Simulation summary

Compound, Space group, Case, Theory, Remark, Result, lab value
dimolybdenum nitride (Mo2N), R-3m, -, SOGGA, -, "density of states within about 0.2 eV of the Fermi level 0.558 states/eV per atom; mean Fermi velocity 4.181 10⁵ m/s; Drude plasma energy (mean over directions) 4.888 eV; Drude plasma energy (in the basal plane) 5.238 eV; Drude plasma energy (along c) 4.101 eV; resistivity times mean free path, ρλ (mean over directions) 9.555 10⁻¹⁶ Ω m²", -
manganese cadmium zinc oxide (Mn2CdZnO4), I-42m, -, DFT-LDA, not the ground state, density of states within about 0.2 eV of the Fermi level 0.232 states/eV per atom; spin polarisation near the Fermi level 85.19 %; largest spin moment on one atom 4.231 μB, -
BInPSb, P2_1/m, -, GGA-PBEsol, -, density of states within about 0.2 eV of the Fermi level 0.338 states/eV per atom, -
tetrapalladium sulfide (Pd4S), P-42_1c, "+3.6% uniaxial strain along [100], other dimensions held", r2SCAN+SOC, -, "density of states within about 0.2 eV of the Fermi level 0.544 states/eV per atom; energy relative to the unstrained cell 12.27 meV/atom; uniaxial stress, positive in tension 6.967 GPa", -
Ti-Mo-Pd compound Ti3Mo2Pd, P4/mmm, -, r2SCAN meta-GGA, -, "density of states within about 0.2 eV of the Fermi level 1.003 states/eV per atom; Drude plasma energy (mean over directions) 4.681 eV; Drude plasma energy (in the basal plane) 5.077 eV; Drude plasma energy (along c) 3.769 eV; resistivity times mean free path, ρλ (mean over directions) 9.007 10⁻¹⁶ Ω m²; resistivity times mean free path, ρλ (in the basal plane) 7.690 10⁻¹⁶ Ω m²", -
Hf2TaN, Cmmm, -, HISS, -, density of states within about 0.2 eV of the Fermi level 0.312 states/eV per atom, -
scandium zirconium nitride (Sc2ZrN3), Immm, -1% uniaxial strain along [010], MN15-L, -, density of states within about 0.2 eV of the Fermi level 0.175 states/eV per atom, -
L12 CrPt3, Pm-3m, -, optB88-vdW+SOC, -, "density of states within about 0.2 eV of the Fermi level 1.216 states/eV per atom; largest spin moment on one atom 2.688 μB; largest orbital moment on one atom, in size 0.148 μB", "ordered moment 2.88 μB (for Cr, polarized neutron diffraction)"
CaPt3Cu2, P6/mmm, on the lattice of BaPt3Cu2, DFT-LDA, doubtful, density of states within about 0.2 eV of the Fermi level 0.575 states/eV per atom, -
gold zinc germanide (Au4ZnGe2), P4/mmm, -, r2SCAN meta-GGA, -, density of states within about 0.2 eV of the Fermi level 0.238 states/eV per atom, -
Zr6InZn, Pm-3, -, r2SCAN meta-GGA, -, density of states within about 0.2 eV of the Fermi level 0.599 states/eV per atom, -
hafnium tantalum niobium carbide (HfTa3Nb2C3), P3m1, -, GGA-PBEsol, doubtful, density of states within about 0.2 eV of the Fermi level 0.503 states/eV per atom, -
AsGeLa2Pd2, P-6m2, at 2 GPa, r2SCAN+D3(BJ)-ATM+SOC, -, density of states within about 0.2 eV of the Fermi level 0.548 states/eV per atom, -
Sr-Au-Ga-Sn compound SrAu2GaSn, Imm2, -, OFR2, -, density of states within about 0.2 eV of the Fermi level 0.454 states/eV per atom, -
WP2, C2/m, +5.4% shear strain between [100] and [010], GGA-PBEsol, -, "density of states within about 0.2 eV of the Fermi level 0.271 states/eV per atom; Drude plasma energy (mean over directions) 2.772 eV; resistivity times mean free path, ρλ (mean over directions) 28.42 10⁻¹⁶ Ω m²; energy relative to the unstrained cell 15.71 meV/atom; shear stress 6.471 GPa", -
La-Ag-Cu-Al compound LaAgCuAl3, P-6m2, on the lattice of LaAgCuZn3, LAK, -, density of states within about 0.2 eV of the Fermi level 0.239 states/eV per atom, -
W-V compound W2V3, Fmmm, -, DFT-LDA, -, density of states within about 0.2 eV of the Fermi level 1.000 states/eV per atom, -
L21 NbNi2Sn, -, -, HISS, -, density of states within about 0.2 eV of the Fermi level 0.323 states/eV per atom; mean Fermi velocity 6.661 10⁵ m/s, -
Sc-Ir-Cu compound Sc2IrCu, Fm-3m, +1.6% biaxial strain in the (110) plane, revTPSS, -, density of states within about 0.2 eV of the Fermi level 0.603 states/eV per atom; mean Fermi velocity 4.790 10⁵ m/s, -
La-Au-In compound LaAu4In2, I4/mmm, -, HSE06 hybrid DFT, -, density of states within about 0.2 eV of the Fermi level 0.253 states/eV per atom, -
Ru-Pt-Ni compound Ru3Pt2Ni, P4/mmm, -, WC, -, density of states within about 0.2 eV of the Fermi level 1.316 states/eV per atom, -
Sc-Cu-Ga compound Sc2CuGa, P4/mmm, -, HSE06 hybrid DFT, -, density of states within about 0.2 eV of the Fermi level 0.573 states/eV per atom, -
CuAg, P-6m2, on the lattice of PtAg, vdW-DF3-opt1, -, density of states within about 0.2 eV of the Fermi level 0.314 states/eV per atom; mean Fermi velocity 11.60 10⁵ m/s, -
scandium titanium phosphide (ScTiP2), I4_1/amd, on the lattice of ScHfP2, DFT-LDA, -, density of states within about 0.2 eV of the Fermi level 0.504 states/eV per atom, -